At the r²SCAN+rVV10 level, Ca3GeSe3S (Pmn21) shows a bulk modulus of 54 GPa.

According to the study of doping limits (r²SCAN, against HSE06's band edges), Zn3SeS2 (Imm2) has a p-type doping limit relative to the valence band maximum of -0.38 eV and an E_C − E_F at the n-type doping limit of 0.05 eV.

According to r²SCAN+rVV10, Cs3BiO (P31) has an average volume per atom of 39.9 Å³ per atom.

According to HSE06 hybrid DFT, LiSiB6 (R-3m) has a calculated E_g of 2.36 eV.

At the r2SCAN meta-GGA level, AuScO2 (R-3m) shows a mass density of 8.24 g/cm3 and a cohesive energy of 5.71 eV/atom.

According to r²SCAN+rVV10, BeSiP2(320) (Pna21) (remark: may be polar) has a surface formation energy of 1.31 J m⁻².

At the r²SCAN+rVV10 level, Sn3(SO4)2(SeO4)4 (P-3) shows a bulk modulus of 38 GPa.

At the r²SCAN+rVV10 level, stannite Cu2CdSiTe4 (I-42m) shows a net spin moment of 0.00 μ_B/atom.

According to r2SCAN meta-GGA, MgNiIr5CdB2 (P2/m) (remark: −1.51 eV and −1.24 eV on other faces) has an E_ads of NH3 (r2SCAN) of -1.55 eV.

At the r²SCAN+D4 level, Li2Bi4Te (R-3m) shows an average volume per atom of 31.4 Å³ per atom.

At the r²SCAN+rVV10 level, Nb5Se8 (P63/mmc) shows a maximum local magnetic moment of 1.05 μB, a magnetic polarization J of 0.06 T, a spin polarization ratio at the Fermi energy (absolute value) of 26 % and an energy gain of the FM state over the most stable alternative spin configuration of 5 meV per magnetic atom.

At the r2SCAN meta-GGA level, CaOs2B2 (Fddd) shows an average volume per atom of 14.7 Å³ per atom.

At the HSE06 hybrid DFT level, Li7AgCo8C32O32 (Cm) shows a calculated energy gap including spin-orbit interaction of 3.87 eV.

At the r²SCAN+rVV10 level, the (100) surface of AlTaMoO6 (Cmmm) shows a VBM depth below vacuum of 5.49 eV.

According to r2SCAN meta-GGA, Mo8Si15As (P4mm) has a bulk modulus of 214 GPa.

At the HSE06 hybrid DFT level, hexagonal Ge2Sb2Te5 shows a calculated E_g of 0.56 eV. Experiment gives Ge2Sb2Te5 (P-3m1) an optical gap of 0.5 eV (hexagonal).

According to r2SCAN meta-GGA, NbS2 (I4/mcm) has a bulk modulus of 26 GPa. When NbS2 (3-layer polytype, R3m) is measured, the bulk modulus is 57 GPa (powder X-ray diffraction in a diamond anvil cell to 14 GPa).

According to r2SCAN meta-GGA, Ac2CoO4 (I4/mmm) has an E_f of -2.87 eV/atom.

At the r2SCAN meta-GGA level, CsIr4Al2Ge2 (P4/mmm) shows a net spin moment of 0.00 μ_B/atom.

According to HSE06 hybrid DFT, (COS)2(CO2)9 (Pc) has a calculated E_g of 5.44 eV.

According to rev-vdW-DF2, Bi2Pd3S6 (P-3m1) has an average volume per atom of 21.4 Å³ per atom.

According to r²SCAN+rVV10, TiNiAl2 (P4/mmm) has an E_f of -0.57 eV/atom.

According to r2SCAN meta-GGA, Fe3Al4(001) (C2/m) has a surface formation energy of 1.97 J m⁻².

According to r²SCAN+rVV10, Pt8Cu3Ag5(10-14) (R-3m) has a surface formation energy of 1.98 J m⁻².